Calculated properties

When Be3 Cu2 Hg2 Si1 Te8 in C2 is calculated with DFT-r2SCAN, the volume is 26.8 Å³/atom.

When Hf8Cu5Pb2 in P42/mnm is calculated with DFT-r2SCAN, the volume is 19.1 Å³/atom.

We ran r2SCAN+U on CaNiO3 in R-3 and found that its volume is 11.2 Å³/atom.

When BaSi4O9 in C2/m is calculated with DFT-r2SCAN, the volume is 14.6 Å³/atom.

When Ag1 Cu1 In2 Mg4 S8 in Pm is calculated with DFT-r2SCAN, the volume is 22.7 Å³/atom.

We ran r2SCAN+rVV10 on As9 Bi7 O23 in P1 and found that its volume is 15.3 Å³/atom.

We ran r2SCAN+U on Y7TiGeW7O32 in P1 and found that its volume is 12.4 Å³/atom.

When H2 N4 O1 Si4 in Cmc21 is calculated with r2SCAN+D4, the volume is 11.6 Å³/atom.

When MoC in P213 is calculated with DFT-r2SCAN, the volume is 10.4 Å³/atom.

We ran r2SCAN+rVV10 on Lu4 Pb1 Se3 in Pm-3m and found that its volume is 23.8 Å³/atom.

We ran r2SCAN+D4 on F1 H3 N1 O2 V1 in Pc and found that its volume is 9.0 Å³/atom.

When Nb8 O21 Sn1 in P2/c is calculated with DFT-r2SCAN, the volume is 12.4 Å³/atom.

When Cu2 Nb3 O10 in Pbcn is calculated with DFT-r2SCAN, the volume is 11.0 Å³/atom.

We ran DFT-r2SCAN on Al3 Cs1 Cu2 O6 in P21/m and found that its volume is 14.0 Å³/atom.

When As18 S18 Sc1 Ta27 in Cm is calculated with DFT-r2SCAN, the volume is 18.4 Å³/atom.

When F12 Li1 Mg4 Rh1 in I41md is calculated with DFT-r2SCAN, the volume is 10.9 Å³/atom.

When Cs1 Cu6 P2 in I4/mmm is calculated with DFT-r2SCAN, the volume is 17.9 Å³/atom.

We ran DFT-r2SCAN on N5 Ti3 W1 in R3m and found that its volume is 10.7 Å³/atom.

We ran r2SCAN+D4 on As2 Se3 in Cc and found that its volume is 29.0 Å³/atom. As measured, As2 Se3 (P21/c) has a volume of 25.62 Å³/atom (diffraction).

We ran r2SCAN+rVV10 on Ca2 O3 Y1 in I4/mmm and found that its volume is 13.6 Å³/atom.

We ran DFT-r2SCAN on Na1 S8 V6 in P2 and found that its volume is 17.6 Å³/atom.

We ran DFT-HSE06 on K1 O6 Se2 Tl3 in C2/m and found that its volume is 20.8 Å³/atom.

When Cd6Si2As5I5 in C2 is calculated with r2SCAN+rVV10, the volume is 30.1 Å³/atom.

We ran r2SCAN+U on Co3 Ni5 O8 in Im-3m and found that its volume is 9.3 Å³/atom.